Simulation summary

FeAl (Pm-3m), +1.6% biaxial strain in the (001) plane, other dimensions held; revPBE; density of states within about 0.2 eV of the Fermi level 1.195 states/eV per atom; mean Fermi velocity 2.814 10⁵ m/s; spin polarisation near the Fermi level -78.83 %; largest spin moment on one atom 0.782 μB; energy relative to the unstrained cell 6.931 meV/atom; mean in-plane stress, positive in tension 5.485 GPa [expt.: unstrained FeAl (Pm-3m): ordered moment 0 μB (for Fe)]
ZrTiSi4 (F222); LDA (VWN); density of states within about 0.2 eV of the Fermi level 0.368 states/eV per atom
Pb3Si2C3 (P3m1, #156); rev-vdW-DF2; density of states within about 0.2 eV of the Fermi level 0.335 states/eV per atom
AlGa2NAs2 (P3m1, #156), under biaxial strain of +1.5% in the (0001) plane, other dimensions fixed; PBEsol; density of states within about 0.2 eV of the Fermi level 0.105 states/eV per atom
Sc6InB2Sb (P4/mmm); PBE; density of states within about 0.2 eV of the Fermi level 0.295 states/eV per atom
PbSi4Ge5 (I-4m2, #119); PW91 (remark: doubtful); density of states within about 0.2 eV of the Fermi level 0.059 states/eV per atom
NiSi (Pmmn); LDA; density of states within about 0.2 eV of the Fermi level 0.269 states/eV per atom; mean Fermi velocity 5.938 10⁵ m/s
In4Ag3 (I4/mmm, #139); PBEsol; density of states within about 0.2 eV of the Fermi level 0.330 states/eV per atom